Computed values

When W3MoSSe7 in P3m1 is calculated with optB88-vdW, the electron effective mass is 0.55 m0. We ran HSE06 hybrid DFT on trigonal lanthanum gadolinium oxide (LaGdO3) in P3m1, no. 156 and found that its magnetic moment per atom is 1.40 μB per atom. When rhombohedral copper indium gallium oxide CuInGaO4 in R3m, no. 160 is calculated with DFT (PBE), the a is 3.426 Å, the lattice constant c is 24.84 Å, the theoretical density is 6.156 g/cc and the ⟨d_NN⟩ is 1.995 Å. When monoclinic CuPO2H2 in C2/m, no. 12 is calculated with PBE+D3(BJ), the volume is 11.4 Å³ per atom. We ran DFT (PBEsol) on hexagonal intermetallic La2CoNi7Zn2 in P-6m2, no. 187 (ε_biax = +1% in the (0001) plane) and found that its magnetic moment per atom is 0.14 μB per atom. When monoclinic Zr4SSe5Te2 in Pm, no. 6 is calculated with DFT-LDA, the DOS near E_F (about ±0.4 eV) is 0.467 states/eV per atom. We ran rigid-ion Morse (force field) on Co2SiO4 in Fd-3m (+0.5% biaxial strain in the (001) plane) and found that its strain energy is 0.430 meV atom⁻¹ and its ⟨σ_∥⟩ (tension positive) is 1.403 GPa. In the lab, ScN (Fm-3m) shows a highest zone-centre phonon of 340.7 cm⁻¹ (film, spectroscopic ellipsometry). We ran PET-OMat-S (machine-learned potential) on rock-salt scandium nitride (fixed HfN cell) (remark: without LO-TO splitting) and found that its ω_max(Γ) is 267 cm-1. When cubic Hg4Te3Se in P-43m, no. 215 is calculated with PET-OMat-S+D3(BJ) (machine-learned potential), the volume is 33.8 Å³ per atom. When Mn2SeTe in R-3m (+2.4% shear strain between [11-20] and [1-100]) is calculated with PET-OMat-S (machine-learned potential), the strain energy is 0.969 meV atom⁻¹ and the shear stress is 0.607 GPa. When monoclinic intermetallic NiPd in C2/m, no. 12 is calculated with AM05, the magnetic moment per atom is 0.53 μB per atom. When tetragonal cobalt nickel fluoride CoNiF4 in I4/mcm, no. 140 is calculated with PBE+U, the magnetic moment per atom is 0.00 μB per atom. We ran r2SCAN meta-GGA on monoclinic lutetium silver iron oxide LuAg2FeO4 in C2/m, no. 12 and found that its maximum local spin moment is 4.113 Bohr magnetons. We ran LAK on trigonal ZrSi3O8 in P3, no. 143 (P = 1.5 GPa) and found that its directionally averaged hole effective mass (harmonic mean) is 2.470 m0. We ran DFT (PBEsol) on Sr2HfZrN4 in C2/m (+1.5% uniaxial strain along [100]) and found that its a is 12.07 Å, its b-axis lattice constant is 3.324 Å, its lattice constant c is 5.765 Å, its theoretical density is 7.293 g/cc, its ⟨d_NN⟩ is 2.338 Å and its minimum distance from Hf to its nearest neighbors is 2.243 Å. When tetragonal lutetium scandium aluminum oxide Lu2ScAlO6 in P4/mmm, no. 123 is calculated with B3LYP, the computed energy gap is 4.49 eV. We ran MACE-MPA-0 (machine-learned potential) on half-Heusler TiFeTe and found that its volume is 16.3 Å³ per atom. We ran DFT (PBEsol) on tetragonal intermetallic IrPtCoAl3 in P4mm, no. 99 (-0.8% [100] uniaxial strain) and found that its lattice constant c is 9.575 Å, its theoretical density is 11.22 g/cc, its ⟨d_NN⟩ is 2.537 Å, its minimum distance from Ir to its nearest neighbors is 2.581 Å, its longest Ir–neighbour distance in the first coordination sphere is 3.045 Å and its average lateral strain is 0.289 %. When anti-K2NiF4-type Ca4Sb2O (ε_biax = -1% in the (001) plane) is calculated with DFT (PBEsol), the strain energy is 2.055 meV atom⁻¹ and the ⟨σ_∥⟩ (tension positive) is -1.269 GPa. As measured, unstrained Tl3AsSe3 (R3m) has a band gap of 1.3 eV. When rhombohedral thallium arsenic selenide (Tl3AsSe3) in R3m, no. 160 (ε_biax = -1% in the (10-10) plane) is calculated with HSE06@PBE, the computed energy gap is 1.39 eV. When monoclinic Pd2Ni2SiGe3 in Pm, no. 6 is calculated with DFT-LDA, the DOS near E_F (about ±0.2 eV) is 0.305 states/eV per atom. We ran DFT (PBE) on trigonal Si2GeSn in P3m1, no. 156 and found that its DOS near E_F (about ±0.2 eV) is 0.050 states/eV per atom. When cubic perovskite cesium tin fluoride is calculated with DFT (PBE), the computed lowest direct bandgap is 1.437 eV. When monoclinic Si3Ge3N8 in Pm, no. 6 (ε_biax = +1% in the (001) plane) is calculated with DFT (PBE), the a is 7.945 Å, the b-axis lattice constant is 3.044 Å, the lattice constant c is 7.873 Å, the theoretical density is 4.177 g/cc, the ⟨d_NN⟩ is 1.777 Å and the minimum distance from Ge to its nearest neighbors is 1.830 Å.